Relaxed structures from a DFT study of Co on B's site in BN (P63/mmc)

They can include metastable forms and reference structures, such as a clean host or a free molecule. Learned potentials proposed many of the starting structures, and made any amorphous part.

A periodic cell (B47CoN48, charge -2, atomic moments summing to 1.8 μB), relaxed in r2SCAN+rVV10 with forces of up to 0.37 eV/Å left:
96
Lattice="3.7508 -6.4965 6.5286 -7.5016 0 6.5286 -5.001 -8.662 0" pbc="T T T"
N -3.738 -3.599 1.476
B -2.493 -2.892 1.489
N -2.504 -1.461 1.475
B -1.253 -5.064 1.61
N -1.238 -3.617 1.562
B 0.008 -2.88 1.607
B -3.717 -9.381 1.704
B -2.487 -7.25 1.708
N -2.487 -5.779 1.708
B -3.764 -5.042 1.721
N 0.009 -1.454 1.703
B -1.266 -0.717 1.715
N -3.638 -8.007 1.899
N -6.362 -8.018 1.992
N -4.989 -5.638 2.006
Co -4.962 -7.245 3.095
B -3.748 -12.274 4.913
N -4.999 -11.557 4.918
N -2.499 -11.553 4.899
B -7.497 -10.105 4.872
B -5 -10.112 4.913
B -2.504 -10.108 4.888
N -8.752 -9.384 4.857
N -6.251 -9.397 4.912
N -3.75 -9.399 4.913
N -1.251 -9.383 4.854
B -8.752 -7.936 4.885
B -6.254 -7.939 4.868
B -3.748 -7.942 4.863
B -1.251 -7.936 4.863
N -7.515 -7.211 4.913
N -2.487 -7.211 4.897
N 0.004 -7.217 4.861
B -7.509 -5.771 4.91
B -5.003 -5.773 4.865
B -2.495 -5.772 4.895
B 0.003 -5.774 4.89
N 1.253 -5.054 4.898
N -6.265 -5.044 4.913
N -3.738 -5.046 4.905
N -1.243 -5.05 4.899
B -6.254 -3.612 4.876
B -3.749 -3.613 4.869
B -1.249 -3.609 4.896
N -5.002 -2.886 4.855
N -2.499 -2.888 4.874
B -5 -1.444 4.86
N -5.002 -7.216 5.079
B -1.242 -9.388 8.017
N -1.249 -7.941 7.997
B -2.492 -7.224 8.038
B 0.008 -7.224 8.016
N -0.018 -5.782 8.05
N -6.241 -12.278 8.109
B -7.485 -11.559 8.088
N -9.972 -10.136 8.062
N -7.481 -10.118 8.081
N -4.99 -10.113 8.112
N -2.503 -10.088 8.052
B -8.735 -9.393 8.071
B -6.234 -9.393 8.091
B -3.742 -9.383 8.069
N -8.711 -7.952 8.07
N -6.23 -7.949 8.09
N -3.744 -7.939 8.065
B -7.481 -7.227 8.084
B -4.989 -7.221 8.084
N -7.489 -5.782 8.113
N -4.994 -5.779 8.097
N -2.499 -5.782 8.058
B -6.246 -5.056 8.103
B -3.743 -5.063 8.079
B -1.246 -5.06 8.067
N -6.239 -3.618 8.108
N -3.733 -3.624 8.078
B -4.984 -2.9 8.079
B -4.975 -11.564 8.163
B -3.747 -13.749 8.283
N -3.744 -12.276 8.288
B -2.469 -11.535 8.287
B -7.503 -14.436 11.428
N -8.752 -13.716 11.419
N -6.255 -13.712 11.419
B -8.753 -12.274 11.434
B -6.257 -12.27 11.428
N -7.505 -11.548 11.411
N -5.01 -11.543 11.435
B -7.506 -10.105 11.397
B -5.005 -10.103 11.411
N -6.254 -9.381 11.386
N -3.754 -9.381 11.404
B -6.25 -7.938 11.396
B -3.751 -7.939 11.407
N -5 -7.217 11.403
N -2.501 -7.218 11.4
B -4.999 -5.774 11.431

A periodic cell (B47CoN48, charge -2, net moment 2 μB), relaxed in HSE06 with forces of up to 0.12 eV/Å left:
96
Lattice="3.7508 -6.4965 6.5286 -7.5016 0 6.5286 -5.001 -8.662 0" pbc="T T T"
N -3.65 -7.996 1.439
B -3.72 -9.383 1.532
B -2.483 -7.241 1.53
N -3.747 -3.584 1.484
B -2.505 -2.882 1.489
N -2.518 -1.455 1.491
N -2.495 -5.77 1.621
B -1.259 -5.055 1.59
N -1.248 -3.607 1.567
B 0 -2.874 1.591
N 0.001 -1.446 1.625
B -3.771 -5.02 1.73
B -1.285 -0.715 1.736
N -6.389 -8.045 2.12
N -4.975 -5.596 2.116
Co -4.722 -7.373 2.859
B -3.756 -7.931 4.674
N -1.239 -9.381 4.844
N -2.476 -7.208 4.841
B -3.735 -12.273 4.924
N -4.986 -11.554 4.932
N -2.487 -11.552 4.908
B -7.484 -10.103 4.9
B -4.983 -10.107 4.912
B -2.498 -10.104 4.874
N -8.739 -9.382 4.881
N -6.239 -9.388 4.935
N -3.741 -9.398 4.86
B -8.742 -7.936 4.901
B -6.251 -7.937 4.892
B -1.243 -7.931 4.851
N -7.502 -7.211 4.935
N 0.017 -7.215 4.875
B -7.494 -5.77 4.921
B -4.995 -5.765 4.886
B -2.483 -5.777 4.891
B 0.016 -5.773 4.904
N 1.266 -5.054 4.913
N -6.248 -5.042 4.935
N -3.732 -5.047 4.923
N -1.231 -5.049 4.912
B -6.241 -3.607 4.895
B -3.736 -3.612 4.893
B -1.234 -3.609 4.917
N -4.988 -2.885 4.878
N -2.485 -2.886 4.897
B -4.987 -1.443 4.875
N -5.008 -7.205 4.951
B -1.251 -9.377 8.046
N -1.257 -7.932 8.027
B -7.484 -11.556 8.14
N -9.97 -10.138 8.073
N -7.482 -10.114 8.13
N -2.508 -10.081 8.109
B -8.734 -9.391 8.088
B -6.234 -9.391 8.135
B -3.744 -9.376 8.107
N -8.705 -7.948 8.075
N -6.229 -7.944 8.129
N -3.749 -7.931 8.09
B -7.479 -7.223 8.111
B -4.991 -7.215 8.111
B -2.499 -7.217 8.062
B -0.004 -7.216 8.052
N -7.494 -5.777 8.12
N -5.001 -5.772 8.123
N -2.505 -5.776 8.092
N -0.023 -5.776 8.117
B -3.747 -5.058 8.115
B -1.25 -5.057 8.118
B -6.253 -5.048 8.121
N -6.243 -3.61 8.119
N -3.734 -3.621 8.129
B -4.984 -2.9 8.112
N -6.24 -12.275 8.165
B -4.971 -11.562 8.224
N -4.989 -10.109 8.161
B -3.751 -13.753 8.389
N -3.74 -12.274 8.371
B -2.464 -11.523 8.384
B -7.49 -14.435 11.437
N -8.738 -13.714 11.42
N -6.242 -13.711 11.418
B -8.741 -12.272 11.435
B -6.244 -12.269 11.43
N -7.492 -11.547 11.415
N -4.995 -11.543 11.436
B -7.496 -10.102 11.402
B -4.991 -10.102 11.418
N -6.24 -9.381 11.398
N -3.74 -9.379 11.412
B -6.237 -7.937 11.412
B -3.738 -7.936 11.413
N -4.986 -7.215 11.413
N -2.487 -7.218 11.401
B -4.985 -5.772 11.436

A periodic cell (B47CoN48, charge -4), relaxed in HSE06 with forces of up to 0.21 eV/Å left:
96
Lattice="3.7508 -6.4965 6.5286 -7.5016 0 6.5286 -5.001 -8.662 0" pbc="T T T"
N -3.739 -3.597 1.519
B -2.499 -2.889 1.533
N -2.507 -1.461 1.522
B -1.257 -5.066 1.612
N -1.24 -3.615 1.579
B 0.006 -2.874 1.613
B -3.721 -9.36 1.71
B -2.506 -7.256 1.71
N -2.482 -5.778 1.683
B -3.777 -5.058 1.707
N 0.01 -1.457 1.678
B -1.26 -0.696 1.702
N -3.657 -7.995 1.843
N -6.333 -7.997 1.891
N -4.992 -5.673 1.909
Co -4.998 -7.222 3.235
B -6.2 -7.913 4.697
B -3.801 -7.913 4.689
B -5 -5.833 4.695
B -3.749 -12.275 4.919
N -4.995 -11.563 4.918
N -2.5 -11.559 4.909
B -7.48 -10.103 4.877
B -4.999 -10.108 4.885
B -2.521 -10.102 4.888
N -8.753 -9.385 4.867
N -6.25 -9.408 4.879
N -3.748 -9.41 4.876
N -1.252 -9.382 4.867
B -8.74 -7.928 4.882
B -1.264 -7.925 4.868
N -7.526 -7.206 4.868
N -2.477 -7.207 4.864
N 0.009 -7.213 4.881
B -7.505 -5.773 4.872
B -2.498 -5.775 4.869
B 0.006 -5.772 4.901
N -1.234 -5.051 4.904
N 1.26 -5.057 4.907
N -6.273 -5.037 4.868
N -3.73 -5.042 4.872
B -6.255 -3.626 4.872
B -3.741 -3.629 4.871
B -1.245 -3.612 4.901
N -5 -2.887 4.863
N -2.492 -2.892 4.891
B -4.992 -1.449 4.873
N -5 -7.218 5.155
N -1.252 -7.94 8.044
N -6.241 -12.28 8.118
B -7.483 -11.561 8.108
B -4.969 -11.566 8.147
N -9.968 -10.137 8.119
N -7.478 -10.121 8.111
N -4.989 -10.111 8.112
N -2.502 -10.086 8.074
B -8.733 -9.394 8.116
B -6.231 -9.393 8.095
B -3.737 -9.384 8.073
B -1.243 -9.388 8.056
N -8.708 -7.955 8.116
N -6.228 -7.949 8.103
N -3.745 -7.939 8.079
B -7.482 -7.232 8.1
B -4.988 -7.222 8.072
B -2.495 -7.225 8.057
B 0.006 -7.224 8.06
N -7.486 -5.784 8.121
N -4.994 -5.779 8.103
N -2.501 -5.782 8.079
N -0.021 -5.783 8.079
B -6.247 -5.056 8.104
B -3.744 -5.064 8.085
B -1.245 -5.064 8.088
N -6.237 -3.618 8.126
N -3.733 -3.625 8.106
B -4.983 -2.897 8.112
B -3.726 -13.752 8.249
N -3.748 -12.273 8.23
B -2.455 -11.551 8.251
B -7.5 -14.435 11.448
N -8.751 -13.716 11.431
N -6.26 -13.708 11.426
B -6.261 -12.267 11.435
N -7.511 -11.545 11.423
N -5.018 -11.54 11.428
B -7.516 -10.098 11.413
B -5.009 -10.103 11.418
N -6.258 -9.377 11.404
N -3.761 -9.379 11.412
B -6.253 -7.934 11.416
B -3.747 -7.941 11.424
N -4.998 -7.218 11.42
N -2.501 -7.217 11.415
B -4.996 -5.775 11.449
B -8.758 -12.273 11.452

A periodic cell (B47CoN48, charge -3, net moment 1 μB), relaxed in HSE06 with forces of up to 0.16 eV/Å left:
96
Lattice="3.7508 -6.4965 6.5286 -7.5016 0 6.5286 -5.001 -8.662 0" pbc="T T T"
N -3.753 -3.583 1.482
B -2.512 -2.877 1.52
N -2.523 -1.449 1.537
B -2.509 -7.247 1.639
N -2.497 -5.769 1.633
B -1.268 -5.053 1.592
B -3.786 -5.04 1.633
N -1.254 -3.603 1.577
B -0.01 -2.862 1.632
B -3.733 -9.36 1.7
N -0.009 -1.44 1.73
N -3.663 -7.987 1.785
N -5.003 -5.662 1.823
B -1.288 -0.693 1.795
N -6.386 -8.011 2.116
Co -4.872 -7.146 3.12
B -3.79 -7.941 4.723
B -5.017 -5.808 4.73
B -6.231 -7.93 4.813
B -3.748 -12.276 4.924
N -4.998 -11.564 4.924
N -2.499 -11.558 4.914
B -7.489 -10.105 4.871
B -4.996 -10.115 4.902
B -2.515 -10.107 4.897
N -8.75 -9.383 4.863
N -6.248 -9.399 4.891
N -3.751 -9.414 4.9
N -1.252 -9.383 4.863
B -8.744 -7.932 4.878
B -1.264 -7.93 4.861
N -7.513 -7.208 4.886
N -2.489 -7.212 4.856
N 0.004 -7.216 4.879
B -7.506 -5.767 4.892
B -2.5 -5.777 4.87
B 0.004 -5.774 4.9
N -1.241 -5.054 4.901
N 1.257 -5.057 4.912
N -6.275 -5.036 4.894
N -3.738 -5.046 4.863
B -6.257 -3.618 4.882
B -3.746 -3.625 4.863
B -1.247 -3.614 4.899
N -5 -2.886 4.862
N -2.495 -2.889 4.882
B -4.995 -1.447 4.869
N -5.009 -7.222 5.089
B -1.261 -9.379 8.044
N -1.269 -7.933 8.042
N -6.257 -12.274 8.135
B -7.499 -11.555 8.116
N -9.984 -10.13 8.105
N -7.494 -10.114 8.108
N -5.003 -10.108 8.127
N -2.521 -10.078 8.076
B -8.748 -9.389 8.093
B -6.245 -9.39 8.107
B -3.755 -9.375 8.089
N -8.721 -7.948 8.069
N -6.245 -7.944 8.108
N -3.764 -7.93 8.093
B -7.495 -7.223 8.087
B -5.006 -7.213 8.096
B -2.512 -7.218 8.066
B -0.013 -7.217 8.072
N -7.502 -5.775 8.112
N -5.011 -5.77 8.113
N -2.517 -5.776 8.085
N -0.035 -5.777 8.1
B -3.759 -5.057 8.096
B -1.261 -5.058 8.1
B -6.262 -5.046 8.11
N -6.255 -3.606 8.131
N -3.749 -3.618 8.109
B -4.998 -2.891 8.113
B -4.986 -11.563 8.175
B -2.477 -11.539 8.238
B -3.755 -13.752 8.346
N -3.76 -12.272 8.28
B -7.499 -14.435 11.441
N -8.749 -13.715 11.429
N -6.254 -13.71 11.418
B -6.257 -12.267 11.431
N -7.506 -11.545 11.419
N -5.014 -11.54 11.434
B -7.512 -10.099 11.409
B -5.006 -10.1 11.421
N -6.255 -9.378 11.404
N -3.757 -9.375 11.42
B -6.253 -7.935 11.416
B -3.749 -7.937 11.425
N -4.999 -7.215 11.423
N -2.499 -7.216 11.412
B -4.995 -5.773 11.447
B -8.754 -12.272 11.45

A periodic cell (B47CoN48), relaxed in HSE06:
96
Lattice="3.7508 -6.4965 6.5286 -7.5016 0 6.5286 -5.001 -8.662 0" pbc="T T T"
N -6.343 -7.992 1.521
N -3.656 -7.995 1.533
N -5.002 -5.668 1.515
B -3.731 -9.405 1.632
B -2.472 -7.225 1.634
N -2.495 -5.773 1.629
B -3.745 -5.03 1.639
N 0.001 -1.45 1.627
B -1.267 -0.738 1.641
B -1.248 -5.054 1.654
N -3.75 -3.591 1.727
N -1.249 -3.611 1.673
B -2.5 -2.887 1.717
B 0.001 -2.889 1.651
N -2.516 -1.454 1.726
N -2.502 -11.548 4.837
N 1.248 -5.053 4.842
B -3.756 -12.269 4.85
N -5.001 -11.549 4.884
B -7.499 -10.107 4.905
B -5.001 -10.104 4.889
B -2.503 -10.1 4.87
N -8.751 -9.384 4.898
N -6.25 -9.384 4.899
N -3.75 -9.383 4.887
N -1.25 -9.384 4.891
B -8.745 -7.942 4.875
B -6.248 -7.94 4.892
B -3.753 -7.938 4.894
B -1.252 -7.939 4.9
N -7.5 -7.219 4.887
N -5 -7.218 4.902
N -2.5 -7.219 4.904
N 0 -7.218 4.896
B -7.499 -5.776 4.886
B -5 -5.777 4.898
B -2.502 -5.776 4.906
B -0.006 -5.776 4.881
N -6.251 -5.053 4.896
N -3.75 -5.053 4.909
N -1.251 -5.054 4.903
B -6.25 -3.612 4.896
B -3.749 -3.611 4.911
B -1.251 -3.61 4.901
N -5 -2.888 4.908
N -2.499 -2.888 4.915
B -4.996 -1.448 4.887
Co -1.246 -13.719 7.232
N -3.758 -12.267 8.138
B -3.776 -13.719 8.152
N -6.253 -12.273 8.176
B -7.497 -11.552 8.18
B -5.002 -11.548 8.166
B -2.509 -11.525 8.151
N -9.982 -10.125 8.221
N -7.493 -10.111 8.188
N -5 -10.104 8.179
N -2.512 -10.084 8.229
B -8.739 -9.391 8.21
B -6.246 -9.386 8.182
B -3.756 -9.372 8.201
B -1.255 -9.376 8.239
N -8.725 -7.948 8.222
N -6.245 -7.942 8.184
N -3.755 -7.932 8.19
N -1.258 -7.936 8.228
B -7.489 -7.219 8.197
B -5.002 -7.216 8.176
B -2.503 -7.218 8.2
B -0.009 -7.218 8.238
N -7.497 -5.775 8.179
N -5.001 -5.775 8.172
N -2.51 -5.776 8.19
N -0.025 -5.776 8.225
B -6.251 -5.053 8.172
B -3.753 -5.053 8.173
B -1.263 -5.054 8.198
N -6.249 -3.613 8.176
N -3.746 -3.614 8.183
B -4.995 -2.897 8.194
B -7.485 -14.446 11.347
B -8.753 -12.252 11.342
B -5.018 -5.784 11.347
N -8.752 -13.714 11.372
N -6.249 -13.715 11.371
B -6.247 -12.269 11.378
N -7.501 -11.548 11.368
N -5.001 -11.55 11.406
B -7.502 -10.101 11.404
B -5.001 -10.106 11.414
N -6.251 -9.384 11.419
N -3.751 -9.384 11.415
B -6.256 -7.943 11.408
B -3.751 -7.945 11.387
N -5.002 -7.22 11.374
N -2.499 -7.22 11.378

A periodic cell (B47CoN48, net moment 4 μB), relaxed in HSE06 with forces of up to 0.13 eV/Å left:
96
Lattice="3.7508 -6.4965 6.5286 -7.5016 0 6.5286 -5.001 -8.662 0" pbc="T T T"
N -3.751 -3.582 1.528
B -2.504 -2.887 1.529
N -2.521 -1.46 1.522
B -2.468 -7.233 1.648
N -2.502 -5.774 1.639
B -1.255 -5.053 1.597
N -1.251 -3.61 1.575
B 0 -2.89 1.602
N 0 -1.452 1.648
B -1.278 -0.748 1.642
B -3.717 -9.422 1.661
B -3.746 -5.012 1.656
N -6.376 -8.014 1.784
N -3.627 -8.024 1.789
N -5.009 -5.611 1.853
Co -4.998 -7.218 2.676
N -5.001 -7.217 4.815
B -3.748 -12.273 4.9
N -5 -11.55 4.905
N -2.498 -11.551 4.901
B -7.507 -10.108 4.908
B -5.001 -10.112 4.924
B -2.494 -10.112 4.909
N -8.753 -9.384 4.892
N -6.252 -9.385 4.932
N -3.749 -9.386 4.932
N -1.249 -9.385 4.884
B -6.277 -7.953 4.92
B -3.725 -7.955 4.917
B -8.761 -7.942 4.911
B -1.242 -7.944 4.895
N -7.505 -7.217 4.936
N -2.497 -7.218 4.925
N 0.002 -7.219 4.875
B -7.508 -5.771 4.931
B -2.495 -5.771 4.921
B 0.003 -5.776 4.887
B -5.002 -5.744 4.928
N -1.249 -5.052 4.897
N 1.25 -5.053 4.888
N -6.253 -5.049 4.946
N -3.749 -5.049 4.941
B -6.254 -3.601 4.913
B -3.751 -3.602 4.913
B -1.25 -3.609 4.9
N -5.001 -2.886 4.895
N -2.501 -2.886 4.898
B -5.004 -1.441 4.887
N -6.254 -12.271 8.124
B -7.499 -11.553 8.123
B -5.003 -11.547 8.137
N -9.974 -10.141 8.099
N -7.492 -10.112 8.117
N -5.005 -10.101 8.123
N -2.522 -10.066 8.086
B -8.738 -9.394 8.105
B -6.249 -9.384 8.119
B -3.765 -9.364 8.1
B -1.258 -9.367 8.071
N -8.719 -7.949 8.097
N -6.243 -7.94 8.111
N -3.761 -7.925 8.101
N -1.263 -7.929 8.072
B -7.488 -7.219 8.11
B -5.004 -7.209 8.123
B -2.509 -7.212 8.097
B -0.011 -7.217 8.065
N -7.503 -5.776 8.125
N -5.009 -5.771 8.124
N -2.512 -5.774 8.111
N -0.035 -5.775 8.079
B -6.259 -5.052 8.129
B -3.756 -5.057 8.124
B -1.267 -5.051 8.102
N -6.25 -3.614 8.13
N -3.744 -3.622 8.122
B -4.99 -2.907 8.115
B -3.786 -13.722 8.173
N -3.758 -12.264 8.179
B -2.518 -11.499 8.201
B -7.505 -14.436 11.42
N -8.752 -13.716 11.414
N -6.252 -13.715 11.426
B -8.75 -12.276 11.422
B -6.254 -12.272 11.425
N -7.501 -11.55 11.415
N -5.002 -11.549 11.431
B -7.499 -10.108 11.408
B -5.001 -10.105 11.416
N -6.25 -9.384 11.397
N -3.751 -9.382 11.417
B -6.248 -7.94 11.401
B -3.752 -7.938 11.41
N -5 -7.217 11.403
N -2.501 -7.218 11.411
B -5 -5.774 11.416

A periodic cell (B47CoN48, charge +2, net moment 4 μB), relaxed in HSE06 with forces of up to 0.11 eV/Å left:
96
Lattice="3.7508 -6.4965 6.5286 -7.5016 0 6.5286 -5.001 -8.662 0" pbc="T T T"
B -3.721 -9.463 1.619
N -2.512 -5.783 1.647
B -1.246 -5.058 1.605
N -3.748 -3.594 1.586
N -1.254 -3.618 1.584
B -2.491 -2.888 1.569
B 0.005 -2.915 1.581
N 0.007 -1.465 1.586
N -2.5 -1.447 1.554
B -1.246 -0.77 1.589
N -6.338 -7.99 1.747
B -2.456 -7.222 1.674
B -3.729 -5.014 1.657
N -3.669 -8.031 1.827
N -5.035 -5.653 1.815
Co -5.075 -7.261 2.669
N -4.995 -7.215 4.744
B -3.748 -12.273 4.9
N -2.498 -11.551 4.91
N -5 -11.549 4.903
B -7.508 -10.108 4.913
B -4.999 -10.113 4.916
B -2.492 -10.114 4.91
N -8.752 -9.382 4.904
N -6.251 -9.383 4.917
N -3.748 -9.386 4.913
N -1.248 -9.386 4.899
B -6.279 -7.954 4.906
B -3.719 -7.957 4.892
B -8.76 -7.942 4.912
B -1.239 -7.944 4.899
N -7.502 -7.217 4.913
N -2.495 -7.218 4.9
N 0.003 -7.219 4.889
B -7.508 -5.768 4.908
B -2.492 -5.77 4.902
B 0.003 -5.775 4.891
B -5 -5.738 4.887
N -1.249 -5.052 4.894
N 1.251 -5.053 4.897
N -6.252 -5.049 4.901
N -3.748 -5.048 4.897
B -6.254 -3.598 4.896
B -3.751 -3.598 4.902
B -1.251 -3.608 4.901
N -5.002 -2.885 4.89
N -2.501 -2.885 4.902
B -5.005 -1.441 4.892
B -3.795 -13.681 8.127
N -6.256 -12.264 8.128
N -3.761 -12.25 8.122
B -7.506 -11.551 8.134
B -5.022 -11.53 8.118
B -2.551 -11.479 8.141
N -9.982 -10.139 8.118
N -7.498 -10.108 8.133
N -5.008 -10.094 8.121
N -2.516 -10.065 8.101
B -8.736 -9.398 8.136
B -6.255 -9.374 8.131
B -3.772 -9.354 8.112
B -1.253 -9.358 8.107
N -8.739 -7.947 8.145
N -6.249 -7.935 8.125
N -3.756 -7.923 8.112
N -1.249 -7.928 8.103
B -7.489 -7.217 8.137
B -5.003 -7.208 8.134
B -2.505 -7.205 8.116
B -0.001 -7.212 8.094
N -7.507 -5.779 8.135
N -5.005 -5.772 8.129
N -2.5 -5.771 8.127
N -0.008 -5.767 8.099
B -6.252 -5.06 8.133
B -3.751 -5.058 8.135
B -1.263 -5.04 8.118
N -6.25 -3.621 8.125
N -3.746 -3.621 8.136
B -4.991 -2.919 8.126
B -7.505 -14.437 11.422
N -8.752 -13.716 11.427
N -6.252 -13.716 11.437
B -8.75 -12.275 11.427
B -6.253 -12.272 11.427
N -7.501 -11.551 11.431
N -5.001 -11.549 11.424
B -7.497 -10.108 11.419
B -5 -10.103 11.414
N -6.25 -9.385 11.411
N -3.751 -9.381 11.416
B -6.248 -7.941 11.411
B -3.752 -7.937 11.413
N -5 -7.218 11.417
N -2.501 -7.217 11.421
B -5 -5.775 11.417

A periodic cell (B47CoN48, charge +2), relaxed in DD-RSH-CAM with forces of up to 0.30 eV/Å left:
96
Lattice="3.7508 -6.4965 6.5286 -7.5016 0 6.5286 -5.001 -8.662 0" pbc="T T T"
B -1.235 -5.047 1.626
N -3.751 -3.601 1.601
N -1.252 -3.608 1.615
B -2.5 -2.888 1.597
B 0.005 -2.905 1.629
N -2.508 -1.449 1.604
B -3.736 -9.43 1.683
B -2.455 -7.207 1.68
N -2.497 -5.772 1.671
B -3.723 -5.023 1.67
N -0.001 -1.45 1.675
B -1.262 -0.763 1.67
N -6.323 -7.975 1.782
N -3.682 -7.98 1.801
N -5.006 -5.696 1.786
Co -5.007 -7.219 2.54
N -5 -7.219 4.493
N -6.252 -9.384 4.85
B -6.301 -7.968 4.774
B -3.699 -7.97 4.772
N -2.498 -7.219 4.846
B -5.002 -5.716 4.77
N -6.252 -5.051 4.846
N -3.751 -5.051 4.846
B -3.747 -12.274 4.907
N -2.498 -11.55 4.918
N -5.002 -11.549 4.895
B -7.514 -10.11 4.892
B -5.001 -10.117 4.867
B -2.487 -10.115 4.896
N -8.754 -9.384 4.896
N -3.749 -9.386 4.851
N -1.247 -9.385 4.896
B -8.766 -7.945 4.896
B -1.235 -7.947 4.889
N -7.503 -7.218 4.852
N 0.002 -7.219 4.9
B -7.511 -5.768 4.865
B -2.49 -5.769 4.862
B 0.003 -5.777 4.901
N -1.251 -5.052 4.889
N 1.249 -5.051 4.916
B -6.254 -3.594 4.889
B -3.753 -3.596 4.889
B -1.253 -3.608 4.895
N -5.002 -2.885 4.891
N -2.503 -2.886 4.896
B -5.008 -1.439 4.901
N -6.258 -12.27 8.144
B -7.508 -11.55 8.14
N -7.5 -10.106 8.138
N -5.005 -10.102 8.133
N -2.509 -10.091 8.133
B -8.742 -9.391 8.146
B -6.254 -9.38 8.132
B -3.762 -9.37 8.125
B -1.255 -9.373 8.127
N -8.74 -7.943 8.144
N -6.247 -7.938 8.117
N -3.756 -7.934 8.11
N -1.255 -7.938 8.12
B -7.488 -7.219 8.133
B -5.002 -7.211 8.132
B -2.507 -7.214 8.121
B -0.011 -7.221 8.13
N -7.502 -5.777 8.139
N -5.007 -5.772 8.125
N -2.508 -5.775 8.124
N -0.018 -5.776 8.14
B -6.251 -5.053 8.14
B -3.755 -5.055 8.132
B -1.269 -5.05 8.134
N -6.249 -3.609 8.147
N -3.751 -3.615 8.135
B -4.993 -2.899 8.142
B -3.802 -13.702 8.202
N -3.761 -12.266 8.202
B -5.022 -11.539 8.156
B -2.537 -11.513 8.201
N -9.994 -10.115 8.151
B -7.505 -14.436 11.447
N -6.252 -13.715 11.446
B -8.749 -12.275 11.449
B -6.253 -12.272 11.436
N -7.5 -11.551 11.446
N -4.999 -11.55 11.424
B -7.495 -10.109 11.432
B -5.001 -10.102 11.427
N -6.249 -9.384 11.43
N -3.75 -9.382 11.43
B -6.247 -7.941 11.432
B -3.753 -7.937 11.436
N -5 -7.217 11.443
N -2.503 -7.217 11.443
B -5.002 -5.774 11.446
N -8.752 -13.716 11.461

A periodic cell (B47CoN48, charge +2), relaxed in DD-RSH-CAM:
96
Lattice="3.7508 -6.4965 6.5286 -7.5016 0 6.5286 -5.001 -8.662 0" pbc="T T T"
N -2.497 -5.775 1.523
B -3.708 -5.006 1.544
B -1.235 -5.05 1.543
N -3.745 -3.59 1.547
N -1.248 -3.612 1.545
B -2.491 -2.892 1.549
B 0.005 -2.904 1.541
N -2.515 -1.458 1.547
N 0.003 -1.449 1.521
B -1.269 -0.783 1.542
B -3.72 -9.456 1.558
B -2.424 -7.209 1.559
N -6.399 -8.016 1.767
N -3.603 -8.026 1.785
N -5.01 -5.609 1.769
Co -5.006 -7.217 2.824
B -3.75 -12.273 4.902
N -2.499 -11.551 4.914
N -5.001 -11.548 4.904
B -7.51 -10.111 4.918
B -5.001 -10.112 4.941
B -2.492 -10.112 4.919
N -8.752 -9.383 4.903
N -6.253 -9.386 4.947
N -3.748 -9.385 4.948
N -1.249 -9.385 4.9
B -8.761 -7.944 4.919
B -1.239 -7.944 4.911
N -7.505 -7.218 4.947
N -5.002 -7.217 4.882
N -2.497 -7.219 4.945
N 0.002 -7.218 4.889
B -7.508 -5.77 4.936
B -2.495 -5.771 4.939
B 0.001 -5.775 4.893
N -1.251 -5.053 4.9
N 1.251 -5.053 4.902
N -6.253 -5.049 4.942
N -3.75 -5.049 4.945
B -6.254 -3.598 4.909
B -3.751 -3.599 4.916
B -1.25 -3.61 4.901
N -5.001 -2.887 4.897
N -2.5 -2.887 4.899
B -5.002 -1.443 4.894
B -6.282 -7.957 4.982
B -3.721 -7.956 4.981
B -5.002 -5.739 4.981
B -3.831 -13.697 8.076
N -6.259 -12.269 8.118
N -3.763 -12.264 8.055
B -7.506 -11.552 8.137
B -5.024 -11.537 8.087
B -2.557 -11.488 8.079
N -9.981 -10.137 8.1
N -7.498 -10.108 8.134
N -5.007 -10.101 8.116
N -2.522 -10.071 8.092
B -8.734 -9.396 8.116
B -6.253 -9.381 8.135
B -3.775 -9.356 8.12
B -1.257 -9.369 8.097
N -8.716 -7.945 8.099
N -6.24 -7.94 8.138
N -3.757 -7.925 8.135
N -1.254 -7.938 8.114
B -7.472 -7.214 8.124
B -2.507 -7.213 8.135
B -0.016 -7.22 8.096
N -7.501 -5.775 8.112
N -2.517 -5.777 8.145
N -0.04 -5.774 8.091
B -6.254 -5.052 8.132
B -1.286 -5.046 8.121
N -6.252 -3.611 8.113
N -3.746 -3.619 8.147
B -4.99 -2.917 8.124
B -5.002 -7.207 8.153
N -5.011 -5.77 8.15
B -3.76 -5.057 8.152
B -7.503 -14.439 11.432
N -6.253 -13.716 11.44
B -8.749 -12.272 11.433
B -6.252 -12.272 11.426
N -7.5 -11.55 11.43
N -5 -11.55 11.427
B -7.498 -10.106 11.413
B -5.001 -10.104 11.411
N -6.25 -9.385 11.404
N -3.751 -9.381 11.414
B -6.25 -7.942 11.407
B -3.751 -7.938 11.414
N -5.001 -7.218 11.422
N -2.499 -7.219 11.429
B -5.002 -5.776 11.427
N -8.752 -13.715 11.458
